When Cs3NbO8 (space group I-42m) is calculated with LDA, the theoretical direct band gap is 2.914 eV. We ran LDA on LuCoTeSe (space group P3m1) and found that its enthalpy of formation is -0.84 eV per atom. When CoNi3Ge2Si2 (space group Pm) is calculated with PET-OMat-S (machine-learned potential), the lowest optical-branch frequency at the BZ center (negative for an imaginary mode) is 124.6 cm^-1. We ran PBE on FeNiO2 (space group Fd-3m) (remark: not the ground state) and found that its volume per atom is 9.8 Å³ per atom. We ran GFN1-xTB (tight binding) on Al2PAs (space group R3m) (uniaxially strained by +3% along [0001], zero transverse strain) and found that its strain-induced change in total energy is 7.358 meV per atom and its uniaxial stress σ (positive in tension) is 3.566 GPa. We ran MACE-MPA-0 (machine-learned potential) on Co3Ni3PdZn (space group P4mm) (remark: without LO-TO splitting) and found that its highest phonon wavenumber at q = 0 (without LO–TO splitting) is 241 cm^-1. When PbGeTi2O6 (space group I4mm) is calculated with PBE, the enthalpy of formation is -2.29 eV per atom. We ran PBE on Bi2FeAlO6 (space group R-3) ((0001)-plane biaxial strain: +2%) (remark: doubtful) and found that its orientationally averaged effective hole mass (harmonic average) is 2.139 m_e. We ran HSE06@PBE on cubic CsPbBr3 (sheared by +5.4% between the [110] and [001] axes) and found that its theoretical direct band gap is 1.860 eV. When fluorite-type NiSi2 is calculated with LDA, the near-Fermi-level density of states (DOS, window half-width ≈ 0.2 eV) is 0.290 states/eV per atom and the average vF is 6.612 10⁵ m/s. When ZrTiSi2 (space group Pmmm) (at 6 gigapascals) is calculated with PBEsol, the lattice parameter a is 3.729 Å, the b-axis lattice constant is 3.831 Å, the c is 4.244 Å, the mass per unit volume is 5.347 g/cc, the average nearest-neighbour interatomic distance is 2.673 Å and the shortest Zr–neighbor distance in the first coordination shell is 2.673 Å. When YSc2In2N5 (space group Immm) ((001)-plane biaxial strain: +1.6%) is calculated with r2SCAN (remark: doubtful), the orientationally averaged effective hole mass (harmonic average) is 0.406 m_e. When TaNF (space group P3m1) is calculated with PBE+D3(BJ) (remark: doubtful), the c is 4.646 Å. When WMoSe2Te2 (space group P-6m2) is calculated with rev-vdW-DF2, the lattice parameter a is 3.412 Å, the c is 13.62 Å, the mass per unit volume is 8.378 g/cc and the average nearest-neighbour interatomic distance is 2.640 Å. When a two-dimensional crystal of GaSbSe3 (strained +2% along both in-plane axes) is calculated with PBE (remark: doubtful), the near-Fermi-level density of states (DOS, window half-width ≈ 0.2 eV) is 0.247 states/eV per atom. We ran PBEsol on SnGe5 (space group I-4m2) and found that its volume per atom is 24.7 Å³ per atom. When Sc2VN3 (space group P-3m1) (uniaxial strain ∥ [11-20]: +1.2%) is calculated with LDA, the near-Fermi-level density of states (DOS, window half-width ≈ 0.2 eV) is 0.278 states/eV per atom, the strain-induced change in total energy is 1.912 meV per atom and the uniaxial stress σ (positive in tension) is 5.279 GPa. We ran PET-OMAD-S (machine-learned potential) on Mo2Ru2CN3 (space group P3m1) and found that its enthalpy of formation is 0.10 eV per atom. We ran LDA on Bi2Sc4SeTe8 (space group Cm) and found that its electron effective mass is 0.55 m_e. When Ba3C (space group P6_3/mcm) ((0001) plane strained biaxially by +1%, remaining dimensions unchanged) is calculated with PBE, the near-Fermi-level density of states (DOS, window half-width ≈ 0.2 eV) is 0.949 states/eV per atom. We ran PBE on TaNb2C3 (space group Immm) (+0.5% biaxial strain in the (001) plane) and found that its longest Ta bond length in the first coordination shell is 2.249 Å and its perpendicular strain ε⊥ along the (001) normal is -0.293 %. We ran PBEsol on Ga3P2As (space group Imm2) and found that its bulk modulus K is 80 GPa. When CdTiO3 (space group Imma) is calculated with PBEsol, the enthalpy of formation is -2.29 eV per atom. Measurements on CdTiO3 (R-3) find a formation enthalpy of -1231 kJ/mol (298 K, Barin's thermochemical tables). We ran PBE on Li3V2SbO6 (space group C2/m) and found that its magnetization M is 0.33 μB/atom.